Simulation summary

DFT (r2SCAN) predicts that SrIr<sub>2</sub> (space group Fd-3m, No. 227) has a volume per atom of 19.1 Å3/atom. DFT (r2SCAN) gives tetragonal strontium carbide (space group I4/mmm, No. 139) (-1% uniaxial deformation along [110]) a volume per atom of 19.0 Å3/atom. In the lab, unstrained SrC2 (I4/mmm) shows a volume of 19.09 Å³/atom (diffraction). DFT (r2SCAN) gives Ta2WCN2 (space group P3m1) a volume per atom of 10.7 Å3/atom. PET-OMAD-S (machine-learned potential) gives Hf<sub>2</sub>N<sub>2</sub>S (space group P-3m1, No. 164) (under an applied pressure of 3 GPa) a volume per atom of 13.7 Å3/atom. DFT (PBEsol) gives aluminum (+0.5% uniaxial deformation along [110]) a volume per atom of 16.2 Å3/atom. As measured, unstrained Al (Fm-3m) has a volume of 16.41 Å³/atom (diffraction). PET-OMAD-S (machine-learned potential) predicts that TiRe (space group Pm-3m, No. 221) has a volume per atom of 14.7 Å3/atom. Measurements on it find a volume of 15.16 Å³/atom (diffraction). MACE-MPA-0 (machine-learned potential) gives rutile-type iridium oxide a volume per atom of 11.1 Å3/atom. As measured, it has a volume of 10.68 Å³/atom (diffraction). DFT (PBEsol) gives Mg<sub>3</sub>InC (space group Pm-3m, No. 221) a volume per atom of 17.7 Å3/atom. DFT (PBEsol) predicts that pyrite-type platinum diphosphide has a volume per atom of 15.4 Å3/atom. Measurements on PtP2 (Pa-3) find a volume of 15.40 Å³/atom (diffraction). WC predicts that L12 YPd<sub>3</sub> (space group Pm-3m, No. 221) has a volume per atom of 16.8 Å3/atom. When YPd3 (Pm-3m) is measured, the volume is 16.74 Å³/atom (diffraction). GFN1-xTB (tight binding) gives B2AsN (space group P-4m2) a volume per atom of 9.6 Å3/atom. DFT-LDA predicts that O3-NaRhO<sub>2</sub> has a volume per atom of 10.3 Å3/atom. Experiment gives it a volume of 10.75 Å³/atom (diffraction). DFT (PBEsol) predicts that silver has a volume per atom of 16.6 Å3/atom. As measured, it has a volume of 16.87 Å³/atom (diffraction). DFT-LDA predicts that CsCl-type YIn has a volume per atom of 24.5 Å3/atom. In the lab, it shows a volume of 27.65 Å³/atom (diffraction). DFT-LDA predicts that Ni2Si (space group I4/mmm) has a volume per atom of 11.7 Å3/atom. Experiment gives Ni2Si (P63/mmc) a volume of 10.51 Å³/atom (diffraction). DFT (PBEsol) gives calcium cyanamide (space group R-3m, No. 166) (under an applied pressure of 6 GPa) a volume per atom of 13.2 Å3/atom. Experimentally, CaCN2 (R-3m) at ambient pressure has a volume of 14.54 Å³/atom (diffraction). DFT (r2SCAN) predicts that WTiC<sub>2</sub> (space group P-6m2, No. 187) has a volume per atom of 10.5 Å3/atom. AM05 predicts that purple plague (AuAl2) (space group Fm-3m) (+1% biaxial strain in the (001) plane) has a volume per atom of 18.3 Å3/atom. As measured, unstrained AuAl2 (Fm-3m) has a volume of 18.00 Å³/atom (diffraction). AM05 predicts that cadmoselite (cadmium selenide) has a volume per atom of 28.6 Å3/atom. In experiments on it, the volume is 28.05 Å³/atom (diffraction). DFT (PBEsol) predicts that ordered In<sub>0.5</sub>Al<sub>0.5</sub>Sb (space group P-4m2, No. 115) has a volume per atom of 31.8 Å3/atom. PET-OMAD-S (machine-learned potential) gives ZrRuNb2N4 (space group P-6m2) a volume per atom of 10.6 Å3/atom. DFT (r2SCAN) gives K2Te (space group Fm-3m) a volume per atom of 45.7 Å3/atom. In experiments on it, the volume is 45.15 Å³/atom (diffraction). PET-MAD-S 1.6 (machine-learned potential) predicts that TaV2N3 (space group P-6m2) has a volume per atom of 9.4 Å3/atom. DFT (PBE) gives rock-salt ZnO (space group Fm-3m) a volume per atom of 10.1 Å3/atom. Experimentally, ZnO (P63mc) has a volume of 11.90 Å³/atom (293 K, diffraction).